orthorhombic inverse perovskite Sr3SiO, +4.5% [010]/[001] shear strain
functional: HSE
calculated VBM–CBM gap: 0.84 eV
expt.: Sr3SiO (Pnma): optical gap 0.84 eV (from a Tauc plot for a direct gap, at room temperature, by diffuse reflectance, on a pressed powder)

Gd3Pt2AuIn3 (space group P-62m)
functional: v2-sregTM
DOS within ~0.2 eV of E_F: 0.564 states/eV per atom
degree of spin polarisation around E_F: -14.08 %
largest single-site spin moment (m_max): 6.841 μB

HfCoNiSi2 (space group Cccm)
functional: SCAN
calculated VBM–CBM gap: 0.00 eV

MnFe3 (space group P2/m)
functional: WC
DOS within ~0.2 eV of E_F: 1.080 states/eV per atom
average electron speed at the Fermi level: 2.806 10⁵ m/s
degree of spin polarisation around E_F: 42.10 %
largest single-site spin moment (m_max): 2.098 μB

TiNb2 (space group P63/mmc)
functional: rMS-RPBEl
DOS within ~0.4 eV of E_F: 1.453 states/eV per atom

Ba4Mg8SnBiAs6 (space group I-42m)
functional: PET-OMat-S (machine-learned potential)
lowest Γ-point phonon frequency excluding acoustic modes (imaginary reported as negative): 33.69 cm^-1

GeBr4 (space group I-42m), at p = 1.5 GPa
functional: LDA
electron effective mass m*: 0.59 m0

Ta2RuSi2 (space group P4/mbm)
functional: revTPSS
calculated VBM–CBM gap: 0.00 eV